{"compound": "α-MoB2", "space_group": "P6/mmm", "method": "DFT (PBE)", "average volume per atom [Å³/atom]": 9, "experimental value": "volume 8.27 Å³/atom (diffraction)"}
{"compound": "BaSrFe4", "space_group": "C2221", "method": "DFT (PBE)", "average volume per atom [Å³/atom]": 21}
{"compound": "AlB4N5", "space_group": "Cm", "method": "DFT-LDA", "average volume per atom [Å³/atom]": 9}
{"compound": "B2 MgAg", "method": "revPBE", "average volume per atom [Å³/atom]": 19, "experimental value": "volume 18.16 Å³/atom (diffraction)"}
{"compound": "ZnLu2O4", "space_group": "I4/mmm", "method": "MACE-MPA-0 (machine-learned potential)", "average volume per atom [Å³/atom]": 12}
{"compound": "Cu2ZnO4", "space_group": "I41/amd", "system": "-1% biaxial strain in the (100) plane", "method": "MACE-MPA-0+D3(BJ) (machine-learned potential)", "average volume per atom [Å³/atom]": 11}
{"compound": "CrWN2", "space_group": "P-6m2", "method": "DFT (PBEsol)", "average volume per atom [Å³/atom]": 9}
{"compound": "Ga6NP5", "space_group": "C222", "system": "(001) in-plane biaxial strain of -1.2%", "method": "GFN1-xTB (tight binding)", "average volume per atom [Å³/atom]": 21}